Calculated properties

orthorhombic Ga₃AlBAs₅ [Imm2, no. 44] by PBEsol (remark: without LO-TO splitting) → top zone-centre optical mode 565 cm⁻¹
MgCd2ZnS4 [P-42m] by PBEsol → E_form -0.9 eV/atom
monoclinic Cs₂AcLaSe₂S₂ [P2/m, no. 10] by LDA (remark: doubtful: it includes the strain energy of another functional's geometry) → mixing enthalpy with respect to P2/m Cs₂AcLaS₄ and P2/m Cs₂AcLaSe₄ 13.13 meV atom⁻¹
tetragonal CsLiMnTe₂ [I4̄m2, no. 119], (001) biaxial strain, ε = +1.6% by HSE06 (remark: not the ground state) → lattice strain perpendicular to the (001) planes -1.229 %
trigonal TaWMo₂S₈ [P3m1, no. 156], (0001) biaxial strain, ε = +1.5% by HISS → D(E) averaged from about 0.4 eV below to about 0.4 eV above EF 0.150 states/eV per atom
MgCd3Hg2S6 [P3m1] by AM05 → conduction-band effective mass 0.09 m0
monoclinic Y₃LuGa₄ [Cm, no. 8] by PBEsol → volume 23 Å^3/atom
tetragonal Y₂FeZnC [P4/mmm, no. 123], +3.6% strain applied along the [110] axis by HSE06 (remark: without LO-TO splitting) → top zone-centre optical mode 690 cm⁻¹
chalcopyrite ZnGeAs₂ [I4̄2d, no. 122], -1% strain applied along the [100] axis by PBEsol → volume 22 Å^3/atom; vs experiment: unstrained ZnGeAs2 (I-42d): volume 22.40 Å³/atom (diffraction)
ω-Nb [P6/mmm, no. 191] by r²SCAN+rVV10 → volume 19 Å^3/atom; vs experiment: Nb (Im-3m): volume 18.07 Å³/atom (diffraction)
wurtzite ZnTe [P63mc], +1.5% biaxial strain in the (10-10) plane by PBEsol → frequency of the lowest Γ-point optical mode (negative values denote imaginary frequencies) 41.10 cm⁻¹, mean phonon thermal conductivity κph at a temperature of 300 K 15.19 W/(m K), lattice thermal conductivity perpendicular to the c axis at 300 K 15.21 W/(m K), κph ∥ c at 300 K 15.14 W/(m K), average κL at 300 K (isotopically pure) 15.68 W/(m K); vs experiment: unstrained ZnTe (F-43m): thermal conductivity 0.18 W/(cm K), or 18 W/(m K) (300 K, lattice part); unstrained ZnTe (cubic, F-43m): thermal conductivity 0.18 W/(cm K) (300 K)
tetragonal IrPtRu₂Ni₄Si₄ [I4mm, no. 107] by PBEsol → magnetic moment per atom 0.0 μB/atom
tetragonal ordered Ga₂GeTe₀.₅Se₀.₅ [I4̄, no. 82] by LDA → E_form -0.2 eV/atom
tetragonal Pd₂CuAl [I4/mmm, no. 139] by r2SCAN → volume 14 Å^3/atom
trigonal BaMgCu₂Al₂ [P3̄m1, no. 164] by PBEsol (remark: without LO-TO splitting) → top zone-centre optical mode 307 cm⁻¹
cubic ZrIr₂In [Fm3̄m, no. 225] by PET-OMAD-S (machine-learned potential) (remark: without LO-TO splitting) → top zone-centre optical mode 186 cm⁻¹
NiGaF6 [R-3] by PBEsol+DMFT → largest persistent d-electron local moment in the paramagnet 2.815 Bohr magnetons, max. d-shell μ_inst 2.844 Bohr magnetons
Cd2Mg2STe3 [P3m1] by PBEsol (remark: doubtful) → mean high-frequency relative permittivity 6.633, directionally averaged long-wavelength refractive index 2.575
monoclinic ordered Cd₀.₇₅Zn₀.₂₅Se₀.₇₅Te₀.₂₅ [Cm, no. 8], at a pressure of 4.5 GPa by Stillinger-Weber (force field) → frequency of the lowest Γ-point optical mode (negative values denote imaginary frequencies) 65.83 cm⁻¹
orthorhombic SrMg₃S₄ [Cmmm, no. 65] by r2SCAN → E_form -1.8 eV/atom
orthorhombic Li₂PbS₃ [Imm2, no. 44] by PET-MAD-S 1.6 (machine-learned potential) → E_form -0.9 eV/atom
tetragonal Ba₂GeTe₂F₂ [P4̄m2, no. 115] by BLYP (remark: without LO-TO splitting) → top zone-centre optical mode 234 cm⁻¹
orthorhombic Sc₂Te₃ [Immm, no. 71] by MS2 → calculated electronic band gap 0.3 eV
Ge3As4 [Fd-3m] by OFR2 → D(E) averaged from about 0.4 eV below to about 0.4 eV above EF 0.532 states/eV per atom
Zr2Al [I4/mcm] by EAM (force field) (remark: doubtful: it relaxed to a cell whose proportions differ from the given one's by over 8%) → volume 21 Å^3/atom
monoclinic K₃Lu₃Se₄S₂ [C2/m, no. 12] by PBEsol → mean high-frequency relative permittivity 5.509, directionally averaged long-wavelength refractive index 2.347
zinc-blende GaAs [F-43m], +1.5% uniaxial strain along [001] by PBEsol on HSE06 bands with spin–orbit coupling → orientation-averaged electron mobility at 300 K 9738 cm² V⁻¹ s⁻¹, μe along the stress axis at 300 K 9514 cm² V⁻¹ s⁻¹, electron mobility μe at 300 K averaged over directions normal to the stress axis 9850 cm² V⁻¹ s⁻¹, 300 K hole mobility μp, avg. over crystal directions 547.2 cm² V⁻¹ s⁻¹, hole mobility along the stress direction at 300 K 407.7 cm² V⁻¹ s⁻¹, μp (⊥ stress, avg., 300 K) 616.9 cm² V⁻¹ s⁻¹; vs experiment: unstrained GaAs (F-43m): hole mobility 400 cm²/(V s) (300 K, handbook's upper value for pure samples); unstrained GaAs (zincblende, F-43m): electron mobility 8600 cm²/(V s) (300 K)
tetragonal Sc₂AlN₃ [I4/mmm, no. 139], at a pressure of 3 GPa by PET-MAD-S 1.6+D3(BJ) (machine-learned potential) → frequency of the lowest Γ-point optical mode (negative values denote imaginary frequencies) 153.7 cm⁻¹
LiIrBi2O6 [R3] by r2SCAN → D(E) averaged from about 0.2 eV below to about 0.2 eV above EF 0.410 states/eV per atom
orthorhombic Ti₆Nb₂VZn₃ [Cmmm, no. 65], (001) biaxial strain, ε = +2.4% by PET-OMat-S (machine-learned potential) → energy difference ΔE with respect to the unstrained lattice 4.032 meV atom⁻¹, ⟨σ∥⟩ (tension positive) 1.873 GPa
tetragonal ordered Cs₀.₅Rb₀.₅K₂TeH [I4/mmm, no. 139], -3% strain applied along the [110] axis by r2SCAN → energy difference ΔE with respect to the unstrained lattice 2.812 meV atom⁻¹, uniaxial stress σ (positive in tension) -0.911 GPa
tetragonal Ca₄BiTe₂Br [I4/mmm, no. 139] by MACE-MPA-0 (machine-learned potential) → frequency of the lowest Γ-point optical mode (negative values denote imaginary frequencies) 52.96 cm⁻¹